First-principles data

Task: estimate the r2SCAN+rVV10 result for Te₂Y in P4/nmm.
Answer: total magnetic moment per atom 0.00 Bohr magnetons per atom

Q: What does r2SCAN+rVV10 give for Ag16Sn7RuTe8S16 in P1?
A: The volume is 25.8 Å3/atom.

Task: estimate the r2SCANh result for ordered In₁.₇₅Al₀.₂₅Si₂O₇ in C2.
Answer: E_f -2.60 eV per atom

Task: estimate the DFT (r2SCAN) result for tantalum dissolved at low concentration in BHf₄N₃ in Pm3̄m.
Answer: enthalpy of solution of Ta 0.77 eV, dissolution energy of tantalum at saturation 1.12 eV and lattice volume change per dissolved tantalum atom -2.7 Å^3

Task: estimate the DFT (r2SCAN) result for vanadium dissolved at low concentration in ordered TiGe₁.₅Si₀.₅ in C222₁.
Answer: enthalpy of solution of V -0.63 eV, dissolution energy of vanadium at saturation 0.39 eV and lattice volume change per dissolved vanadium atom -4.4 Å^3

Q: What does r2SCAN+rVV10 give for AsSSi in P1̄ (anion: S)?
A: The hydrolysis reaction energy ΔE for H₂S generation is -1.47 eV per H₂O.

Q: What does DFT (r2SCAN) give for LiSrBS3 in Pnma?
A: The mass per unit volume is 2.75 g/cm^3, the ΔE vs. competing phases is -4 meV/atom and the cohesive energy Ec is 4.52 eV per atom.

Task: estimate the r2SCAN+U+rVV10 result for CdCuO₄V in Cmcm.
Answer: volume 12.4 Å3/atom
As measured, it has a volume of 12.72 Å³/atom (diffraction).

Task: estimate the DFT (r2SCAN) result for Dy₂Nb₃Si₄ in P2₁/c.
Answer: mass per unit volume 7.36 g/cm^3, ΔE vs. competing phases -76 meV/atom and DOS at the Fermi level 0.46 per eV per atom

Task: estimate the DFT (r2SCAN) result for B2 CdSc.
Answer: mass per unit volume 5.98 g/cm^3, ΔE vs. competing phases -66 meV/atom, cohesive energy Ec 2.87 eV per atom and DOS at the Fermi level 0.81 per eV per atom

Task: estimate the DFT (r2SCAN) result for a (2 1 1) slab of InPt₆Zn in Fm3̄m.
Answer: surface energy σ 1.67 J m⁻²

Task: estimate the DFT (r2SCAN) result for InAl3Te4 in P63mc.
Answer: volume 33.8 Å3/atom

Task: estimate the r2SCAN+rVV10 result for LiTe₁₀Zr₅ in P1̄.
Answer: mass per unit volume 6.09 g/cm^3, ΔE vs. competing phases 0 meV/atom, cohesive energy Ec 4.62 eV per atom and DOS at the Fermi level 0.34 per eV per atom

Q: What does DFT (r2SCAN) give for a (101̄1) slab of LiO₆TaTe in R3 (remark: may be polar)?
A: The surface energy σ is 1.59 J m⁻².

Task: estimate the DFT (r2SCAN) result for the (001) surface of YCu9Sn2 in P4/mbm.
Answer: non-dissociative CO₂ adsorption energy with the r2SCAN functional -0.32 eV

Q: What does hybrid DFT (HSE06) give for AgBiCl₆K₂ in Fm3̄m?
A: The calculated Eg^dir is 3.83 eV.